Simulation summary

compound; space group; system; theory; remark; result; experimental value
rhombohedral W₄Rh; R3̄m, rhombohedral; -; r2SCAN+SOC; -; formation enthalpy 0.20 eV per atom; -
orthorhombic LaYIn₂O₆; Pmn2₁, orthorhombic; -; SevenNet-0 (machine-learned potential); -; volume per atom 14.0 Å3/atom; -
tetragonal CoPt₂Cu; P4/mmm, tetragonal; -; WC; -; "DOS within ~0.2 eV of EF 0.742 states/eV per atom; avg. Fermi velocity vF 4.285 10⁵ m/s; spin polarization near EF -45.73 %; largest atomic spin magnetic moment 1.989 μ_B"; -
tetragonal LiGdPtGe₂; I4̄m2, tetragonal; -; DFT-r2SCAN; -; formation enthalpy -0.87 eV per atom; -
orthorhombic W₂AuPd₃; Pmm2, orthorhombic; under uniaxial strain of +2.4% in the [001] direction; CHGNet 0.3.0 (machine-learned potential); without LO-TO splitting; highest phonon wavenumber at q = 0 (without LO–TO splitting) 161 1/cm; -
Zr6PtZn; Pm-3; -; HISS; -; DOS within ~0.2 eV of EF 0.705 states/eV per atom; -
Ru2Ni4Al3Ge3; I4/mmm; -; DFT (LDA); doubtful: it includes the strain energy of another functional's geometry; formation enthalpy -0.45 eV per atom; -
tetragonal BaScSe₂F; P4/mmm, tetragonal; constrained to the BaScS₂F lattice; DFT-HSE06; -; theoretical smallest direct gap 2.003 eV; -
rhombohedral NaAuH₂; R3̄m, rhombohedral; -; TASK; -; theoretical electronic band gap 3.49 eV; -
monoclinic K₃Hf₂ZrTe₆; Cm, monoclinic; -; DFT-HSE06; -; "DOS within ~0.4 eV of EF 0.421 states/eV per atom; E_mix (ref. KZrTe₂ and KHfTe₂, both R3m) -2.162 meV/atom"; -
tetragonal Ti₂TaNi; P4/mmm, tetragonal; -; DFT-r2SCAN; -; formation enthalpy -0.17 eV per atom; -
Hg4SSe2Te; P-4m2; on the lattice of Cd4SSe2Te; DFT-r2SCAN; -; "average distance from each atom to its closest neighbor 2.648 angstrom; average Hg-site bond length (4 nearest neighbors) 2.676 angstrom"; -
rhombohedral CsK₂Cu₃As₂; R3̄m, rhombohedral; -; r2SCAN+rVV10; -; "directionally averaged hole effective mass (harmonic mean) 0.649 m_0; E_mix (ref. K₃Cu₃As₂ and Cs₃Cu₃As₂, both R3̄m) -21.15 meV/atom"; -
In2AlGaO6; Cm; -; r2SCAN+D3(BJ); doubtful; directionally averaged hole effective mass (harmonic mean) 1.589 m_0; -
tetragonal La₂CdCu; P4/mmm, tetragonal; -; DFT-HSE06; -; theoretical electronic band gap 0.00 eV; -
YLiGa; P63/mmc; at 4 GPa; PET-OMat-S (machine-learned potential); -; lowest Γ-point phonon frequency excluding acoustic modes (imaginary reported as negative) 101.5 1/cm; -
monoclinic AgAuCl₄ (silver tetrachloroaurate); C2/c, monoclinic; -1% isotropic strain within the (001) plane; rVV10; without LO-TO splitting; highest phonon wavenumber at q = 0 (without LO–TO splitting) 323 1/cm; -
monoclinic InGa₃S₄Te₂; Cm, monoclinic; -; DFT-PBEsol; doubtful; directionally averaged hole effective mass (harmonic mean) 0.504 m_0; -
orthorhombic Ru₃PtAl₄; Pmmm, orthorhombic; -; DFT-PBEsol; without LO-TO splitting; highest phonon wavenumber at q = 0 (without LO–TO splitting) 354 1/cm; -
ScOCl; Pmmn; -; HSE06+D3(BJ); -; theoretical electronic band gap 6.01 eV; -
B19 TiAu martensite; -; -1% isotropic strain within the (100) plane; DFT-PBEsol; -; volume per atom 16.0 Å3/atom; unstrained TiAu (Pm-3m): volume = 17.23 Å³/atom (diffraction)
triclinic MgBi₄O₈; P1̄, triclinic; +2% isotropic strain within the (001) plane; DFT-HSE06; -; "theoretical smallest direct gap 2.077 eV; E_strain 6.009 meV/atom; mean in-plane normal stress in the tension-positive convention 3.071 GPa"; -
monoclinic CsGaSe₂; C2/c, monoclinic; -; r2SCAN+D3(BJ)-ATM; -; "mean electronic dielectric constant ε∞ 3.986; long-wavelength refractive index n∞ averaged over polarisation directions 1.996"; -
trigonal Li₃Lu₂ScSe₆; P3̄1m, trigonal; -; MACE-MPA-0 (machine-learned potential); -; "second-order elastic constant C44 14.51 GPa; polycrystalline Poisson's ratio ν (Hill average) 0.255; longitudinal acoustic velocity (polycrystalline average) 3.697 km/s; transverse acoustic velocity vT in polycrystalline form 2.121 km/s; ΘD (elastic) 250.3 K"; -
LuMgNO; P4/mmm; -; rSCAN; -; volume per atom 11.9 Å3/atom; -
tetragonal Sb₃O₄Br; P4/mmm, tetragonal; -; evGW0@r2SCAN; -; "photon energy at which the absorption coefficient reaches 10 μm⁻¹ 3.307 eV; reflectance at 589 nm 21.07 %; refractive index n (λ = 589 nm) 2.697; extinction coefficient at 589 nm 0.000; refractive index n (λ = 193 nm) 2.626; extinction coefficient at 193 nm 1.805"; -
calcite (calcium carbonate); -; at 2.5 GPa; DFT-r2SCAN; -; "cell length a 4.997 angstrom; c 16.62 angstrom; D_calc 2.774 g/cm³; average distance from each atom to its closest neighbor 1.499 angstrom; d_min(C–first shell) 1.289 angstrom; distance from C to its farthest first-shell neighbor 1.289 angstrom"; CaCO3 (calcite, R-3c) at ambient pressure: a = 4.99, c = 17 Å, density = 2.71 g/cm³ (298 K)
tetragonal Mn₂FePb; P4/mmm, tetragonal; -; DFT-PBEsol; -; volume per atom 14.6 Å3/atom; -
tetragonal SnGeO₄; I4̄m2, tetragonal; -2.4% isotropic strain within the (001) plane; MACE-MPA-0+D3(BJ) (machine-learned potential); -; "E_strain 10.58 meV/atom; mean in-plane normal stress in the tension-positive convention -5.719 GPa"; -
cubic ZrZnGa; F4̄3m, cubic; constrained to the ZrCuGa lattice; DFT-r2SCAN; -; "DOS within ~0.2 eV of EF 0.466 states/eV per atom; avg. Fermi velocity vF 5.443 10⁵ m/s; direction-averaged ωp 4.591 eV; direction-averaged resistivity scaling figure of merit (ρ0λ) 13.04 10⁻¹⁶ Ω m²"; -
tetragonal MgZnGe₂As₄; I4̄, tetragonal; -; GW (G0W0 from r2SCAN); -; theoretical smallest direct gap 1.270 eV; -
orthorhombic Cd₂ZnTe₃; Cmc2₁, orthorhombic; -; r2SCAN+rVV10; -; directionally averaged hole effective mass (harmonic mean) 0.260 m_0; -